Calculated properties

According to PBEsol, AlCd2AgS4 (No. 31) (+2% biaxial strain in the (001) plane) has a d_max from S to its first coordination shell of 2.565 Å and a strain along the (001) plane normal of -1.764 %. According to MACE-MPA-0 (machine-learned potential), rutile germanium oxide has a Voigt–Reuss–Hill shear modulus of 129.6 GPa, a Young's modulus (Voigt–Reuss–Hill average) of 320.8 GPa, an elastic tensor component C11 of 275.2 GPa, an elastic tensor component C12 of 139.2 GPa, an elastic tensor component C13 of 146.4 GPa and an elastic tensor component C33 of 474.8 GPa. Experiment gives it a shear modulus of 150 GPa (tetragonal, isotropic average), a Young's modulus of 378 GPa (tetragonal, isotropic average), a C11 of 337.2 GPa (rutile structure, 298 K), a C12 of 188.2 GPa (rutile structure, 298 K), a C13 of 187.4 GPa (single crystal, ultrasonics) and a C33 of 599.4 GPa (single crystal, ultrasonics). According to LDA, Al2Rh (No. 225) has a density of states within about 0.2 eV of the Fermi energy of 0.472 states/eV per atom and an average electron speed at the Fermi level of 8.081 10⁵ m/s. According to PBEsol, HfO2 (P42/mnm) (on the lattice of IrO2) has an average nearest-neighbour interatomic distance of 1.947 Å and an avg. NN distance at the Hf site (6 neighbors) of 1.983 Å. According to PBE, Ba2S3 (No. 109) has an a-axis lattice constant of 6.099 Å, a lattice parameter c of 16.14 Å, a D_calc of 4.104 g/cm^3 and an average nearest-neighbour interatomic distance of 2.728 Å. When Ba2S3 (I41md) is measured, a = 6.112, c = 15.95 Å (single crystal, X-ray diffraction) and the density is 4.13 g/cm³ (single crystal, X-ray density, X-ray diffraction). According to PBE0@PBE, Al2GaInN4 (No. 111) has a calculated Eg^dir of 3.759 eV. At the PBE level, Hf2ZrSiO8 (I-4m2) shows a volume per atom of 12.3 Å³/atom. At the optB88-vdW level, VW2HfO8 (No. 115) (on the lattice of HfTi2VO8) shows a net magnetization of 0.14 Bohr magnetons per atom. At the SCAN level, CoNiAl2 (Pmm2) shows a density of states within about 0.2 eV of the Fermi energy of 0.509 states/eV per atom and an average electron speed at the Fermi level of 3.699 10⁵ m/s. At the r2SCAN level, MoVTaO8 (No. 8) (-1% uniaxial strain along [001]) shows a d_max from V to its first coordination shell of 1.706 Å and a mean strain normal to the load axis of 0.218 %. At the PBE level, Cu2AgSb2 (No. 164) (at 2 GPa) shows a density of states within about 0.2 eV of the Fermi energy of 0.360 states/eV per atom. At the PET-OMAD-S (machine-learned potential) level, ZrRuSi (P-62m) shows a volume per atom of 15.6 Å³/atom. In experiments on it, the volume is 15.78 Å³/atom (diffraction). At the MACE-MPA-0 (machine-learned potential) level, VTiO4 (No. 65) (-1.6% biaxial strain in the (100) plane) shows a volume per atom of 10.3 Å³/atom. According to PBEsol, PtCoSSe (No. 187) (remark: not the ground state) has a density of states within about 0.4 eV of the Fermi energy of 0.862 states/eV per atom and a max. atomic spin moment ms of 0.001 μ_B. According to LDA, ordered Mg0.5Zn0.5Te (No. 115) has a volume per atom of 30.1 Å³/atom. According to HSE06@PBE, hexagonal CsMgCl3 (P63/mmc) (-3.6% biaxial strain in the (0001) plane, other dimensions held) has a calculated energy band gap of 6.68 eV. As measured, unstrained CsMgCl3 (P63/mmc) has a band gap of 8.5 eV.